Simulation summary

GGA-PBE run on rhombohedral Ba2GdBiO6 [R-3] finished: largest atomic magnetic moment = 6.76 μB, net magnetization = 0.00 T, min(E_non-FM) − EFM = -1 meV per magnetic atom
r2SCAN+rVV10 run on trigonal YCoI [P-3m1] (remark: the magnetic order is undecided) finished: largest atomic magnetic moment = 1.64 μB, net magnetization = 0.16 T, absolute value of the spin polarization at EF = 22 %, min(E_non-FM) − EFM = 0.5 meV per magnetic atom
r2SCAN+U run on rhombohedral Sr4MnO5 [R3m] finished: largest atomic magnetic moment = 3.80 μB, net magnetization = 0.00 T, min(E_non-FM) − EFM = -57 meV per magnetic atom
r²SCAN run on triclinic Cr2TeS2 [P-1] (remark: the magnetic order is undecided) finished: largest atomic magnetic moment = 3.00 μB, net magnetization = 0.69 T, absolute value of the spin polarization at EF = 68 %, min(E_non-FM) − EFM = 0.0 meV per magnetic atom
r²SCAN run on KMn2RhO6 [P63/mcm] finished: largest atomic magnetic moment = 2.55 μB, net magnetization = 0.00 T, min(E_non-FM) − EFM = -28 meV per magnetic atom
r2SCAN+rVV10 run on MnFeAu2 [Fm-3m] finished: largest atomic magnetic moment = 4.16 μB, net magnetization = 0.00 T, absolute value of the spin polarization at EF = 0.0 %, min(E_non-FM) − EFM = -100 meV per magnetic atom
r2SCAN+U run on YCr2O6 [P-31m] finished: largest atomic magnetic moment = 1.60 μB, net magnetization = 0.34 T, absolute value of the spin polarization at EF = 100 %, min(E_non-FM) − EFM = 43 meV per magnetic atom
r2SCAN+U run on monoclinic NaFe2F6 [P2] (remark: the magnetic order is undecided) finished: largest atomic magnetic moment = 4.08 μB, net magnetization = 0.10 T, min(E_non-FM) − EFM = -30 meV per magnetic atom
GGA-PBE run on tetragonal Cs2AgMnCl6 [P42/mnm] finished: largest atomic magnetic moment = 3.55 μB, net magnetization = 0.16 T, min(E_non-FM) − EFM = 4 meV per magnetic atom
r²SCAN run on cubic Gd3GaBr3 [Pm-3m] finished: largest atomic magnetic moment = 7.08 μB, net magnetization = 0.00 T, absolute value of the spin polarization at EF = 0.0 %, min(E_non-FM) − EFM = -32 meV per magnetic atom
r²SCAN run on Suzuki-type Na6MnCl8 finished: largest atomic magnetic moment = 4.47 μB, net magnetization = 0.00 T, min(E_non-FM) − EFM = -1 meV per magnetic atom
HSE06 run on orthorhombic LaCeFe2O6 [Pmc21] finished: largest atomic magnetic moment = 3.97 μB, net magnetization = 0.00 T
r2SCAN+rVV10 run on CuSeO4 [P21/m] finished: largest atomic magnetic moment = 0.70 μB, net magnetization = 0.00 T, min(E_non-FM) − EFM = -13 meV per magnetic atom; vs experiment: CuSeO4 (Pnma): ordered moment 0.9 μB (for Cu, give or take 0.1, at 7.2 K, by neutron diffraction, on a powder)
r²SCAN run on trigonal EuH2B2O5 [P31m] (remark: the magnetic order is undecided) finished: largest atomic magnetic moment = 6.84 μB, net magnetization = 1.00 T, min(E_non-FM) − EFM = 0.0 meV per magnetic atom
r²SCAN run on monoclinic Mn5S6 [C2/m] finished: largest atomic magnetic moment = 4.26 μB, net magnetization = 0.00 T, absolute value of the spin polarization at EF = 0.0 %
r²SCAN run on orthorhombic VMoO5 [Ama2] finished: largest atomic magnetic moment = 0.61 μB, net magnetization = 0.00 T, min(E_non-FM) − EFM = -19 meV per magnetic atom; vs experiment: VMoO5 (P4/n): ordered moment 0.41 μB (for V, 2 K, neutron powder diffraction)
r2SCAN+U run on monoclinic Fe2TiO4 [C2/m] finished: largest atomic magnetic moment = 3.48 μB, net magnetization = 1.20 T; vs experiment: Fe2TiO4 (phase not stated): ordered moment 4.2 μB (for Fe, 4.2 K); Fe2TiO4 (spinel, Fd-3m): saturation moment per atom 0.0514 μB
r²SCAN run on monoclinic Co3OF5 [Cm] finished: largest atomic magnetic moment = 2.70 μB, net magnetization = 0.24 T
r²SCAN run on tau-Ti3Co20B6 (remark: the magnetic order is undecided) finished: largest atomic magnetic moment = 1.52 μB, net magnetization = 0.96 T, absolute value of the spin polarization at EF = 24 %; vs experiment: Ti3Co20B6 (phase not stated): saturation moment per atom 0.469 μB (4.2 K, at 1.8 T)
r²SCAN run on hexagonal TaCoOs [P63/mmc] finished: largest atomic magnetic moment = 0.52 μB, net magnetization = 0.00 T, absolute value of the spin polarization at EF = 0.0 %, min(E_non-FM) − EFM = -10 meV per magnetic atom
r2SCAN+rVV10 run on KMn2AsTe [I4mm] finished: largest atomic magnetic moment = 4.02 μB, net magnetization = 0.00 T, min(E_non-FM) − EFM = -402.3 meV per magnetic atom
r2SCAN+U run on SrCrO2 [Amm2] finished: largest atomic magnetic moment = 2.85 μB, net magnetization = 0.00 T, min(E_non-FM) − EFM = -225 meV per magnetic atom
r2SCAN+rVV10 run on monoclinic Cr(BF4)F [C2] finished: largest atomic magnetic moment = 3.06 μB, net magnetization = 0.00 T, min(E_non-FM) − EFM = -23 meV per magnetic atom
r2SCAN+rVV10 run on monoclinic Ba2Ca3Gd2Te8 [P2] finished: largest atomic magnetic moment = 7.04 μB, net magnetization = 0.00 T, min(E_non-FM) − EFM = -5 meV per magnetic atom